{"compound": "Sn4PtS10", "space_group": "#164", "system": "neutral platinum-on-tin antisite defect (site 2 of 2), supercell of 45 atoms", "method": "HISS", "calculated largest E_g near the Fermi energy [eV]": 1.951, "calculated highest occupied to lowest unoccupied eigenvalue gap [eV]": 1.951}
{"compound": "Na2HgBr4", "space_group": "Cmmm", "system": "neutral Br vacancy (4-fold site), 28-atom cell", "method": "r²SCAN", "calculated largest E_g near the Fermi energy [eV]": 2.025, "calculated highest occupied to lowest unoccupied eigenvalue gap [eV]": 0.000}
{"compound": "Cd6HgTe7", "space_group": "R3m", "system": "neutral Te vacancy (site 3 of 7), 42-atom cell", "method": "sX-LDA", "calculated largest E_g near the Fermi energy [eV]": 0.868, "calculated highest occupied to lowest unoccupied eigenvalue gap [eV]": 0.868}
{"compound": "Ag3NO3Se", "space_group": "R3c", "system": "As substituting for N, 1 in 4", "method": "HSE", "calculated largest E_g near the Fermi energy [eV]": 1.628, "calculated highest occupied to lowest unoccupied eigenvalue gap [eV]": 1.628}
{"compound": "spinel cadmium indium oxide", "space_group": "#227", "method": "HSE", "calculated largest E_g near the Fermi energy [eV]": 2.543, "calculated highest occupied to lowest unoccupied eigenvalue gap [eV]": 2.543}
{"compound": "MgCd2Zn3Te6", "space_group": "#25", "system": "neutral vacancy on the tellurium sublattice (site 4 of 6), supercell of 24 atoms", "method": "r2SCAN+D3(BJ)-ATM", "calculated largest E_g near the Fermi energy [eV]": 1.527, "calculated highest occupied to lowest unoccupied eigenvalue gap [eV]": 1.527}
{"compound": "Li3TaO4", "space_group": "I-43m", "system": "Zn substituting for Li, 1 in 12", "method": "WC", "calculated largest E_g near the Fermi energy [eV]": 3.163, "calculated highest occupied to lowest unoccupied eigenvalue gap [eV]": 0.154, "measured": "undoped Li3TaO4 (alloy, Fm-3m): band gap 4.65 eV"}
{"compound": "anti-Ruddlesden–Popper Ca4Bi2O", "system": "oxygen-site selenium, sublattice concentration 1/5", "method": "HSE", "calculated largest E_g near the Fermi energy [eV]": 1.477, "calculated highest occupied to lowest unoccupied eigenvalue gap [eV]": 1.477}